[MACE-MPA-0 (machine-learned potential)] WRuCo6 (P-6m2): shear modulus (Hill average) = 125.7 GPa, Young's modulus (Hill average) = 321.4 GPa, elastic constant C11 = 417.9 GPa, elastic constant C12 = 160.3 GPa, elastic constant C13 = 138.1 GPa, elastic constant C33 = 469.6 GPa
[MACE-MPA-0 (machine-learned potential)] FeCoAl2As2 (R-3m): shear modulus (Hill average) = 38.71 GPa, Young's modulus (Hill average) = 100.3 GPa, elastic constant C11 = 129.6 GPa, elastic constant C12 = 64.47 GPa, elastic constant C13 = 58.36 GPa, elastic constant C33 = 115.4 GPa
[PBE+D3(BJ)] AlBAs2 (P-6m2) (remark: doubtful): shear modulus (Hill average) = 25.00 GPa, Young's modulus (Hill average) = 64.29 GPa, elastic constant C11 = 195.0 GPa, elastic constant C12 = 114.9 GPa, elastic constant C13 = 7.25 GPa, elastic constant C33 = 27.20 GPa
[SevenNet-l3i5 (machine-learned potential)] SnLa2TiO6 (R-3): shear modulus (Hill average) = 33.66 GPa, Young's modulus (Hill average) = 89.84 GPa, elastic constant C11 = 189.1 GPa, elastic constant C12 = 108.8 GPa, elastic constant C13 = 36.97 GPa, elastic constant C33 = 121.4 GPa
[rigid-ion Morse (force field)] Mg2Zn3O5 (R3m): shear modulus (Hill average) = 34.53 GPa, Young's modulus (Hill average) = 95.65 GPa, elastic constant C11 = 207.4 GPa, elastic constant C12 = 112.8 GPa, elastic constant C13 = 95.48 GPa, elastic constant C33 = 224.4 GPa
[PET-OMAD-S (machine-learned potential)] InGa4P3As2 (R3m): shear modulus (Hill average) = 36.56 GPa, Young's modulus (Hill average) = 93.18 GPa, elastic constant C11 = 124.5 GPa, elastic constant C12 = 44.00 GPa, elastic constant C13 = 36.19 GPa, elastic constant C33 = 137.7 GPa
[PBE+D3(BJ)] wurtzite ZnSe: shear modulus (Hill average) = 26.69 GPa, Young's modulus (Hill average) = 70.19 GPa, elastic constant C11 = 101.2 GPa, elastic constant C12 = 49.40 GPa, elastic constant C13 = 36.53 GPa [measured: ZnSe (F-43m): shear modulus = 29 GPa (polycrystal, 298 K), Young's modulus = 70 GPa]
[DFT (PBEsol)] MgSiN2 (P3m1), on the lattice of MgGeN2: shear modulus (Hill average) = 71.28 GPa, Young's modulus (Hill average) = 172.4 GPa, elastic constant C11 = 208.2 GPa, elastic constant C12 = 66.46 GPa, elastic constant C13 = 31.32 GPa [measured: unstrained MgSiN2 (Pna21): shear modulus = 113 GPa (powder), Young's modulus = 281 GPa (powder)]
[MACE-MPA-0 (machine-learned potential)] Fe7Ni (P-6m2): shear modulus (Hill average) = 48.69 GPa, Young's modulus (Hill average) = 113.5 GPa, elastic constant C11 = 163.4 GPa, elastic constant C12 = 60.69 GPa, elastic constant C13 = -18.17 GPa, elastic constant C33 = 147.6 GPa
[EAM (force field)] CoPt7Ni6 (C2/m): shear modulus (Hill average) = 58.00 GPa, Young's modulus (Hill average) = 159.7 GPa
[PET-OMat-S (machine-learned potential)] CoNi2Pd (I-4m2): shear modulus (Hill average) = 80.41 GPa, Young's modulus (Hill average) = 208.7 GPa, elastic constant C11 = 235.3 GPa, elastic constant C12 = 143.2 GPa, elastic constant C13 = 136.3 GPa, elastic constant C33 = 244.8 GPa
[PET-OMat-S (machine-learned potential)] GaAlSb2 (P-4m2): shear modulus (Hill average) = 29.55 GPa, Young's modulus (Hill average) = 73.59 GPa, elastic constant C11 = 92.33 GPa, elastic constant C12 = 17.96 GPa, elastic constant C13 = 34.25 GPa, elastic constant C33 = 75.39 GPa
[DFT (PBE)] fluorite-type SnO2 (Fm-3m): shear modulus (Hill average) = 55.47 GPa, Young's modulus (Hill average) = 151.4 GPa, elastic constant C44 = 12.00 GPa [measured: SnO2 (P42/mnm): shear modulus = 101.8 GPa (single crystal, average of measured elastic constants), Young's modulus = 262 GPa (single crystal, Voigt-Reuss-Hill average of ultrasonic elastic constants)]
[MACE-MPA-0 (machine-learned potential)] NaCu3HfSe4 (P-43m): shear modulus (Hill average) = 12.48 GPa, Young's modulus (Hill average) = 34.06 GPa, elastic constant C11 = 68.36 GPa, elastic constant C12 = 28.70 GPa, elastic constant C44 = 9.07 GPa, Poisson's ratio (Hill average) = 0.365
[SevenNet-0 (machine-learned potential)] Sb2Hf2O7 (Fd-3m): shear modulus (Hill average) = 69.55 GPa, Young's modulus (Hill average) = 182.3 GPa, elastic constant C11 = 268.1 GPa, elastic constant C12 = 106.4 GPa, elastic constant C44 = 62.90 GPa, Poisson's ratio (Hill average) = 0.310
[MEAM (force field)] MnFe2 (P-3m1): shear modulus (Hill average) = 41.03 GPa, Young's modulus (Hill average) = 113.4 GPa, elastic constant C11 = 238.8 GPa, elastic constant C12 = 129.2 GPa, elastic constant C13 = 110.8 GPa, elastic constant C33 = 258.0 GPa
[PET-MAD-S 1.6 (machine-learned potential)] Ti2SiGe (C2/m): shear modulus (Hill average) = 38.63 GPa, Young's modulus (Hill average) = 104.9 GPa
[PET-OMat-S (machine-learned potential)] CaLaPd4Ge4 (C2/m): shear modulus (Hill average) = 29.84 GPa, Young's modulus (Hill average) = 80.62 GPa
[PET-OMat-S (machine-learned potential)] Al6InN7 (R-3m): shear modulus (Hill average) = 165.2 GPa, Young's modulus (Hill average) = 404.9 GPa, elastic constant C11 = 518.2 GPa, elastic constant C12 = 158.1 GPa, elastic constant C13 = 78.01 GPa, elastic constant C33 = 546.7 GPa
[PET-OMat-S (machine-learned potential)] InAlPSb (P3m1): shear modulus (Hill average) = 24.21 GPa, Young's modulus (Hill average) = 62.62 GPa, elastic constant C11 = 82.83 GPa, elastic constant C12 = 32.06 GPa, elastic constant C13 = 31.51 GPa, elastic constant C33 = 100.1 GPa
[EAM (force field)] Fe2PtPd (P4/mmm): shear modulus (Hill average) = 58.47 GPa, Young's modulus (Hill average) = 159.1 GPa, elastic constant C11 = 293.2 GPa, elastic constant C12 = 117.5 GPa, elastic constant C13 = 169.8 GPa, elastic constant C33 = 212.6 GPa
[PET-MAD-S 1.6 (machine-learned potential)] BN (F-43m): shear modulus (Hill average) = 369.2 GPa, Young's modulus (Hill average) = 827.2 GPa, elastic constant C11 = 727.5 GPa, elastic constant C12 = 180.7 GPa, elastic constant C44 = 451.5 GPa, Poisson's ratio (Hill average) = 0.120 [measured: shear modulus = 409 GPa (cubic, isotropic average), Young's modulus = 909 GPa (cubic (c-BN)), C11 = 820 GPa (cubic, 298 K), C12 = 190 GPa, C44 = 480 GPa, Poisson's ratio = 0.12 (cubic)]
[MEAM (force field)] MnFe3 (Cmmm): shear modulus (Hill average) = 46.86 GPa, Young's modulus (Hill average) = 128.3 GPa, Poisson's ratio (Hill average) = 0.369, longitudinal speed of sound in a polycrystal = 5.404 km/s, transverse speed of sound in a polycrystal = 2.459 km/s, elastic Debye temperature = 361.3 K
[DFT (PBEsol)] half-Heusler ThPtSn: shear modulus (Hill average) = 45.66 GPa, Young's modulus (Hill average) = 121.6 GPa, elastic constant C11 = 200.7 GPa, elastic constant C12 = 80.30 GPa, elastic constant C44 = 37.91 GPa